{"formula": "C12H12Br2Cl2CuN2", "sg": "P-1", "case": "+3% biaxial strain in the (001) plane, other dimensions held", "xc": "DFT-LDA", "largest local spin magnetic moment μ_spin [μB]": 0.438}
{"formula": "O5 Pr2 S2 Zr2", "sg": "I4/mmm", "case": "-3% biaxial strain in the (001) plane", "xc": "DFT (PBEsol)", "largest local spin magnetic moment μ_spin [μB]": 1.888, "energy relative to the unstrained structure [meV per atom]": 19.72, "half-trace of the in-plane stress tensor (compression negative) [GPa]": -6.128}
{"formula": "C4H12Br4CuN2", "sg": "C2/c", "case": "at 9 GPa", "xc": "DFT-LDA", "largest local spin magnetic moment μ_spin [μB]": 0.386}
{"formula": "Na2AuCoO4", "sg": "Pm", "case": "at 8 GPa", "xc": "vdW-DF-C09", "largest local spin magnetic moment μ_spin [μB]": 1.467}
{"formula": "Mn2CoS2O4", "sg": "Cm", "xc": "HISS", "largest local spin magnetic moment μ_spin [μB]": 2.970}
{"formula": "Cd3Dy", "sg": "I4/mmm", "xc": "v2-sregTM", "remark": "doubtful: the cells may differ in a second way, such as a distortion that only some of them made, so their differences needn't come from the stated change", "largest local spin magnetic moment μ_spin [μB]": 4.600}
{"formula": "Hf1 Mo1 O6 Sr2", "sg": "Fm-3m", "case": "on the lattice of Ba2HfMoO6", "xc": "HSE06 hybrid DFT", "largest local spin magnetic moment μ_spin [μB]": 1.685}
{"formula": "PtMn", "sg": "P4/mmm", "case": "+3% biaxial strain in the (100) plane, other dimensions held", "xc": "AM05", "largest local spin magnetic moment μ_spin [μB]": 3.570, "lab value": "unstrained PtMn (P4/mmm): ordered moment = 4.3 μB (for Mn, neutron diffraction)"}
{"formula": "Co1 K5 O2 Se1", "sg": "P4/mmm", "xc": "MS-PBEl", "largest local spin magnetic moment μ_spin [μB]": 1.785}
{"formula": "Co1 Fe1 Li1 O3", "sg": "C2", "xc": "DFT (PBEsol)", "remark": "doubtful: it relaxed to a cell whose proportions differ from the given one's by over 8%", "largest local spin magnetic moment μ_spin [μB]": 3.699}
{"formula": "C4H12Br4FeP", "sg": "F-43m", "case": "+2% biaxial strain in the (001) plane, other dimensions held", "xc": "rVV10", "largest local spin magnetic moment μ_spin [μB]": 3.680, "energy relative to the unstrained structure [meV per atom]": 0.821, "half-trace of the in-plane stress tensor (compression negative) [GPa]": 0.413}
{"formula": "Cu1 Mn1 O2", "sg": "P-1", "case": "+0.5% uniaxial strain along [100]", "xc": "r2SCAN meta-GGA", "largest local spin magnetic moment μ_spin [μB]": 3.704, "energy relative to the unstrained structure [meV per atom]": 0.134, "axial stress under uniaxial loading (tensile positive) [GPa]": 1.054, "lab value": "unstrained Cu1 Mn1 O2 (triclinic low-temperature crednerite (C-1 setting), P-1): ordered moment = 3.03 μB (for Mn, 4 K, neutron powder diffraction)"}